compound, symmetry, system, experiment, functional, remark, result
LaCoSiP, "P4/nmm, #129", -, -, PBEsol, -, bulk modulus K 101 GPa
Sn2Si3, Imma, -, -, r2SCAN, -, ΔEf 0.16 eV/atom
AuCu₂Al, "P2₁/m, #11", -, -, PBEsol, -, N(E) within ~0.2 eV of EF 0.269 states/eV per atom; ΔE relative to P4/mmm 29.22 meV atom⁻¹
C4HN5, P21/c, at 4 GPa, "C4HN5 (P21/c) at ambient pressure: volume 12.72 Å³/atom (200 K, diffraction)", r²SCAN+D3(BJ), -, volume 10.4 Å3/atom
Ti₃W₃CN₅, "P3m1, #156", -, -, HSE06, -, calculated Eg 0.00 eV
Ba2Ir2Al7Ga, P2/m, -, -, MACE-MPA-0 (machine-learned potential), -, bulk modulus K 67 GPa
RuNi₆Ag₃, "P3m1, #156", -, -, r2SCAN, -, magnetic moment 0.32 μB per atom
La₂CAt₂, "P-3m1, #164", -, -, rev-vdW-DF2, doubtful: the gap is so narrow that the bands may be inverted, orientationally averaged effective hole mass (harmonic average) 1.524 mₑ
La₂CoRu₂Ni, "C2/m, #12", -, -, PBEsol, -, magnetic moment 0.17 μB per atom
Sr₆AsP₂At₃, "C2/m, #12", "33% unlike-species pairs, C2/m ordering", -, r2SCAN, -, ΔEf -1.69 eV/atom
Cd2SnSSe2, P-3m1, -, -, r2SCAN, -, reflectance (589 nm) 51.16 %; n(589 nm) 3.076; extinction coefficient at 589 nm 2.929; n(193 nm) 0.984; extinction coefficient at 193 nm 1.751
TaNi₅, "P-62m, #189", -, -, EAM (force field), without LO-TO splitting, highest phonon wavenumber at q = 0 (without LO–TO splitting) 301 cm-1
CdSnP₂, "P-4m2, #115", -, -, PBEsol, without LO-TO splitting, highest phonon wavenumber at q = 0 (without LO–TO splitting) 316 cm-1
Lu2Si2O7, C2/m, at 3 GPa, "Lu2Si2O7 (C2/m): a = 6.762, b = 8.835, c = 4.711 Å (293 K, X-ray diffraction, on the paper's own axes); Lu2Si2O7 (type C (monoclinic), C2/m) at ambient pressure: density 6.1 g/cm³ (powder, X-ray density)", HSE06, -, unit-cell parameter a 6.735 angstrom; lattice constant b 8.796 angstrom; unit cell dimension c 4.700 angstrom; density ρ 6.316 g cm⁻³; average nearest-neighbor distance 1.724 angstrom
Ti2CoPd2Si4, P-3m1, -, -, r2SCAN, -, ΔEf -0.44 eV/atom
LiLaO₂, "R-3m, #166", -, -, MACE-MPA-0+D3(BJ) (machine-learned potential), doubtful: the cell is unstable against strain in DFT, "elastic modulus C44 27.57 GPa; νH 0.350; speed of sound (longitudinal, polycrystalline) 4.425 km/s; aggregate shear-wave velocity VS 2.124 km/s; Debye temperature (elastic) 295.1 K"
TiTa₂Mo₆, "P-31m, #162", -, -, mBEEF, doubtful: it includes the strain energy of another functional's geometry, ΔEf -0.11 eV/atom
LaCoGe₆, "P4/mmm, #123", -, -, PBEsol, -, lowest ω_opt(Γ) (< 0 if imaginary) -38.25 cm-1
Fe₂Ir₄Pt₃, "C2/m, #12", -, -, PBEsol+DMFT, not the ground state, maximum long-time d-shell magnetic moment in the paramagnetic phase 2.147 Bohr magnetons; largest instantaneous d-shell magnetic moment 2.556 Bohr magnetons
NiAs-type MgTe, P63/mmc, +3% biaxial strain in the (0001) plane, "unstrained MgTe (wurtzite, P63mc): density 3.85 g/cm³", HSE06, -, unit-cell parameter a 4.322 angstrom; unit cell dimension c 6.716 angstrom; density ρ 4.644 g cm⁻³; average nearest-neighbor distance 3.007 angstrom; distance from tellurium to the closest atom in its first coordination shell 3.007 angstrom; distance from tellurium to the furthest atom in its first coordination sphere 3.007 angstrom
LaPdCuZn, "R3m, #160", -1.5% isotropic strain within the (0001) plane, -, r2SCAN, -, volume 19.8 Å3/atom
NaTe, "P6₃/mmc, #194", pressurized to 0.5 GPa, -, HSE12, doubtful: the cell's symmetry or starting geometry may have kept it from a lower structure, calculated Eg 0.00 eV
TeAsBr, "P3m1, #156", -, -, PET-MAD-S 1.6+D3(BJ) (machine-learned potential), -, Voigt–Reuss–Hill shear modulus 15.61 GPa; Hill-averaged Young's modulus 38.44 GPa; elastic modulus C11 63.38 GPa; elastic modulus C12 16.47 GPa; elastic modulus C13 11.18 GPa; elastic modulus C33 28.05 GPa
Zr₆NO, "R-3, #148", -, -, PET-OMat-S (machine-learned potential), -, lowest ω_opt(Γ) (< 0 if imaginary) 108.6 cm-1
PdNb₂Se₆, "C2/m, #12", -0.75% isotropic strain within the (100) plane, -, r²SCAN+D3(BJ), -, distance from niobium to the furthest atom in its first coordination sphere 2.641 angstrom; relative change in the (100) interplanar spacing 0.691 %
Sb4S2SeTe3, Imm2, -, -, r2SCAN, -, unit-cell parameter a 4.213 angstrom; lattice constant b 5.995 angstrom; unit cell dimension c 23.20 angstrom; density ρ 5.740 g cm⁻³; average nearest-neighbor distance 2.846 angstrom
Cd3Mg5S4Se4, P3m1, -, -, MACE-MPA-0 (machine-learned potential), -, bulk modulus K 48 GPa
RbLaS2, P63/mmc, -, -, r²SCANh, -, "calculated direct gap Eg,dir 3.793 eV"
Li2Si3O7, Pbcm, "+1.6% uniaxial strain along [100], other dimensions held", -, rigid-ion Morse (force field), -, strain-induced change in total energy 1.002 meV atom⁻¹; uniaxial stress (tension positive) 1.604 GPa
ZrTaGaC, "P6₃mc, #186", -, -, TASK, -, calculated Eg 0.00 eV
Cu2SnS3, P-3m1, -, "Cu2SnS3 (phase not stated): formation enthalpy -263.79 kJ/mol (298 K, from measured reaction enthalpy plus reference data)", PET-MAD-S 1.6 (machine-learned potential), -, ΔEf -0.26 eV/atom
Ru₃As, "Pm-3n, #223", -, -, MS-PBEl, -, calculated Eg 0.00 eV